Calculated properties

Substitutional C on the Ge site (CGe) (site 1 of 2) in Ge2STe in No. 8 (1 in every 18 substituted) was studied in DFT (PBEsol), where its lattice constant a equals 7.067 Å, its lattice constant b equals 3.947 Å, its lattice constant c equals 6.757 Å, its mean distance from the doped site to its 6 nearest neighbours equals 2.697 Å and its change in volume per atom equals -1.528 %.
CdTe was studied in DFT (PBEsol), where its lattice constant a equals 6.493 Å, its density equals 5.825 g/cm³, its mean distance to the nearest neighbour equals 2.811 Å and its mean distance from Cd to its 4 nearest neighbours equals 2.811 Å. Experimentally, it has a = 6.477 Å (cubic) and a density of 5.85 g/cm³ (polycrystal, hot-pressed).
Within DFT (PBEsol), LiMnAs in P4/nmm is found to have a lattice constant a of 4.063 Å and a lattice constant c of 6.034 Å. Experimentally, LiMnAs (P4/nmm) has a = 4.255, c = 6.164 Å (tetragonal, 293 K, powder XRD).
Within DFT (PBE), BaNaP6 in Cm is found to have a lattice constant a of 9.553 Å, a lattice constant b of 7.081 Å and a lattice constant c of 6.135 Å.
MoSe2Te2W in No. 156 was studied in PBE+D3(BJ), where its lattice constant a equals 3.382 Å and its lattice constant c equals 13.18 Å.
Within r2SCAN meta-GGA, Fe substituting for Rh in Rh in Fm-3m (12.5% Fe) is found to have a lattice constant a of 3.796 Å, a mean distance from the doped site to its 12 nearest neighbours of 2.684 Å and a change in volume per atom of -0.645 %.
AlGa7N8 in No. 8 was studied in r2SCAN meta-GGA, where its lattice constant a equals 10.32 Å, its lattice constant b equals 6.346 Å and its lattice constant c equals 7.539 Å.
Within DFT (PBEsol), GaInO3 in No. 8 is found to have a lattice constant a of 12.54 Å, a lattice constant b of 3.226 Å and a lattice constant c of 6.024 Å.
Ga3InN4 in No. 156 was studied in DFT (PBEsol), where its lattice constant a equals 3.264 Å and its lattice constant c equals 10.71 Å.
Within DFT (PBEsol), a two-dimensional (2D) nanosheet of Bi2SSb2SeTe4 is found to have a lattice constant a of 4.187 Å, a mean distance to the nearest neighbour of 2.917 Å, a height between the outermost atoms of 7.325 Å, a mean distance from Se to its 3 nearest neighbours of 2.860 Å and a mean distance from S to its 3 nearest neighbours of 2.743 Å.
Within DFT (PBEsol), Mn2P in No. 189 is found to have a lattice constant a of 5.998 Å and a lattice constant c of 3.216 Å. Experiment gives it a = 6.074, c = 3.454 Å (Fe2P type).
Within DFT (PBE), substitutional Ga on the Al site (GaAl) (next to 6 Al, 3 Hf and 3 Nb) in Al2C2HfNb3 in No. 156 (x_Ga = 12.5%) is found to have a lattice constant a of 3.153 Å, a lattice constant c of 14.03 Å, a mean distance from the doped site to its 12 nearest neighbours of 3.040 Å and a change in volume per atom of 0.002 %.